First-principles data

At the HSE06 hybrid DFT level, tetragonal bismuth cobaltite (space group P4mm) shows a calculated Eg (direct) of 3.21 eV.

According to HSE06 hybrid DFT, Ra3Ba2Zr3O11 (space group P4mm) has a calculated Eg (direct) of 4.78 eV.

At the HSE06 hybrid DFT level, Cu1 Ga1 Te4 Zn2 (space group I4̄2m) shows a calculated Eg (direct) of 1.77 eV.

According to HSE06 hybrid DFT, BaAg2SiTe4 (space group I-42m) has a calculated Eg (direct) of 0.79 eV and a density of 5.71 g/cc.

At the r2SCAN meta-GGA level, RbYbBr3 (space group Pnma) shows a calculated Eg (direct) of 0.87 eV.

At the r2SCAN meta-GGA level, Cs2 Mg1 Sn4 (space group F4̄3m) shows a calculated Eg (direct) of 1.15 eV.

At the r2SCAN+U level, Co1 I1 K1 O6 (space group C2/c) shows a calculated Eg (direct) of 1.83 eV.

According to r2SCAN+U, lithium perrhenate (space group Fdd2) has a calculated Eg (direct) of 4.89 eV.

According to HSE06 hybrid DFT, In1 Mo2 O8 Tl1 (space group P3̄m1) has a calculated Eg (direct) of 5.38 eV.

At the HSE06 hybrid DFT level, silicon pyrophosphate (space group P6₃/m) shows a calculated Eg (direct) of 8.22 eV.

According to r2SCAN meta-GGA, PbBiO2F (space group C2/m) has a calculated Eg (direct) of 2.61 eV.

At the r2SCAN+U level, Al1 Na2 Ni1 O4 (space group C2/m) shows a calculated Eg (direct) of 0.96 eV.

According to GGA-PBE, Fe1 Sb1 V1 (space group F4̄3m) has a calculated Eg (direct) of 0.94 eV.

According to r2SCAN+U, F6 Fe2 Mg1 (space group C2/m) has a calculated Eg (direct) of 3.28 eV.

At the r2SCAN+U level, Fe1 O7 Sb1 Sm2 (space group Imma) (remark: 4f levels left out) shows a calculated Eg (direct) of 2.64 eV.

At the HSE06 hybrid DFT level, Mg4 P2 Te1 (space group I4̄m2) shows a calculated Eg (direct) of 2.52 eV, a density of 2.71 g/cc and a formation energy ΔEcp relative to the most competing phases of 77 meV per atom.

At the r2SCAN+D3 level, I12 Mg1 Zr6 (space group R3̄) shows a calculated Eg (direct) of 0.14 eV.

At the HSE06 hybrid DFT level, Bi1 F6 Tl1 (space group Fm3̄m) shows a calculated Eg (direct) of 3.56 eV, a density of 4.00 g/cc and a formation energy ΔEcp relative to the most competing phases of 173 meV per atom.

At the HSE06 hybrid DFT level, Cd3Sb2 (space group P-1) shows a calculated Eg (direct) of 0.31 eV.

At the HSE06 hybrid DFT level, Cl4 Na1 Y1 (space group P2/c) shows a calculated Eg (direct) of 6.13 eV.

According to HSE06 hybrid DFT, Cs1 Ta1 Te4 Tl2 (space group I4̄2m) has a calculated Eg (direct) of 2.42 eV.

According to HSE06 hybrid DFT, CdInAlTe4 (space group P3m1) has a calculated Eg (direct) of 0.86 eV, a density of 5.20 g/cc and a formation energy ΔEcp relative to the most competing phases of 96 meV per atom.

According to HSEsol, cesium hafnium chloride (space group Fm3̄m) has a calculated Eg (direct) of 5.55 eV, a calculated electronic band gap Eg with SOC included of 5.47 eV, a density of 3.88 g/cc and a formation energy ΔEcp relative to the most competing phases of -68 meV per atom. As measured, it has an optical gap of 5.6 eV (powder, photoluminescence excitation maximum of the intrinsic 375 nm emission) and a density of 3.9 g/cm³ (single crystal).

At the r2SCANh level, chalcopyrite copper aluminum disulfide shows a calculated Eg (direct) of 3.01 eV, a density of 3.49 g/cc and a formation energy ΔEcp relative to the most competing phases of -94 meV per atom. In the lab, CuAlS2 (I-42d) shows a band gap of 3.5 eV (chalcopyrite) and a density of 3.45 g/cm³.